Simulation summary

compound & space group & system & functional & remark & work function [eV] & experiment \\
\hline
Nb$_{4}$FeSe$_{8}$ & C2/m & nanosheet, N = 2 layers & DFT (PBE) & doubtful & 5.5 & - \\
sulfur (S) & Pm$\bar{3}$m & (001) face, film thickness 20.3 Å & r2SCAN meta-GGA & doubtful: the cells may differ in a second way, such as a distortion that only some of them made, so their differences needn't come from the stated change & 5.7 & S (Fddd): work function 5.4 eV \\
CeS & Fm-3m & (110) surface, 7.9 Å film & r²SCAN+D4 & - & 2.3 & CeS (phase not stated): work function 3.66 eV (1500 K, thermionic emission) \\
FeCoSi$_{4}$(001) surface & C2/m & film thickness 12.9 Å & DFT (PBEsol) & doubtful & 4.8 & - \\
ScAu$_{2}$(001) surface & I4/mmm & film thickness 13.2 Å & DFT (PBE) & - & 4.8 & - \\
simple cubic Ge & Pm-3m & (111) surface, 9.2 Å film & DFT (PBEsol) & - & 4.5 & Ge (Fd-3m): work function 4.8 eV (single crystal, (111) face, photoelectric) \\
AgAuSn(100) surface & I4mm & film thickness 7.3 Å & DFT (PBEsol) & - & 4.5 & - \\
TiVCN(110) surface & P4/mmm & film thickness 10.4 Å & r2SCAN meta-GGA & - & 3.7 & - \\
CsCl-type LiAg(110) surface & - & film thickness 13.5 Å & rSCAN & - & 3.6 & - \\
tungsten dinitride (WN$_{2}$) & P$\bar{6}$m2 & (11$\bar{2}$0) face, film thickness 7.2 Å & HSEsol & doubtful: the step to a band edge, which was taken from another method's bands, may not hold here & 3.9 & - \\
Ni$_{3}$In$_{2}$Bi$_{2}$(110) surface & C2/m & film thickness 7.9 Å & DFT (PBE) & - & 4.1 & - \\
dhcp cobalt(0001) surface & - & film thickness 4.0 Å & r2SCAN meta-GGA & - & 5.0 & Co (hcp, P63/mmc): work function 5.1 eV ((0001) face, 300 K, photoemission) \\
CuMgClBr3 & Cm, no. 8 & 2D slab, thickness of 2 layers & PBE+D3(BJ) & doubtful & 6.5 & - \\
tungsten (W) & - & (111) face, film thickness 7.4 Å & r2SCAN meta-GGA & - & 4.3 & work function 4.39 eV (single crystal, (111) face, Smith data set) \\
TiIn(11$\bar{2}$0) surface & P$\bar{6}$m2 & film thickness 7.7 Å & DFT (PBEsol) & - & 3.8 & - \\
NbSiC$_{2}$(11$\bar{2}$0) surface & P3m1 & film thickness 6.4 Å & r2SCAN meta-GGA & - & 4.3 & - \\
Si$_{2}$CGe(11$\bar{2}$0) surface & P3m1 & film thickness 5.1 Å & WC & - & 4.9 & - \\
CaAgP(10$\bar{1}$0) surface & P$\bar{6}$2m & film thickness 18.3 Å & DFT (PBE) & - & 2.5 & - \\
RhCuAl$_{4}$(100) surface & I422 & film thickness 9.0 Å & DFT (PBEsol) & - & 4.4 & - \\
MnP-type zirconium monotelluride(100) surface & Pnma & film thickness 11.1 Å & DFT (PBE) & - & 4.5 & - \\
Sn$_{2}$TeS$_{2}$Se & Cm & nanosheet, 1 layer thick & DFT-LDA & doubtful & 5.5 & - \\
MnP-type nickel monosilicide(001) surface & Pnma & film thickness 5.5 Å & DFT (PBE) & - & 4.2 & NiSi (Pnma): work function 4.84 eV (approximate value) \\
MoSeTe & P21/m & sheet, 5 layers & DFT-LDA & - & 4.9 & - \\
Li$_{2}$AuGa(110) surface & F$\bar{4}$3m & film thickness 6.5 Å & r²SCAN+SOC & - & 3.7 & - \\
rock salt tantalum carbide(110) surface & - & film thickness 9.5 Å & DFT (PBE) & - & 4.0 & TaC (Fm-3m): work function 3.8 eV \\
graphite (C) & P63/mmc & sheet, 4 layers & rev-vdW-DF2 & - & 4.5 & C (graphene, P63/mmc): work function 4.6 eV (monolayer) \\
α-yttrium(10$\bar{1}$0) surface & - & film thickness 15.6 Å & r²SCAN+rVV10 & - & 3.5 & Y (hcp, P63/mmc): work function 3.1 eV (polycrystal) \\
rock salt zinc oxide(110) surface & - & film thickness 10.7 Å & BLYP+D3 & - & 4.7 & ZnO (P63mc): work function 4.6 eV (catalyst support, n-type) \\
Au$_{5}$Ag(110) surface & C2/m & film thickness 5.4 Å & DFT (PBE) & - & 5.0 & - \\
PdCuSn2 & Pnnm & (010) surface, 3.5 Å film & RPBE & - & 4.1 & - \\
D022 TaPd$_{3}$(100) surface & - & film thickness 5.9 Å & r²SCAN+rVV10 & - & 4.7 & - \\
NbSSe & P6$_{3}$mc & nanosheet, N = 2 layers & DFT (PBE) & doubtful & 5.9 & - \\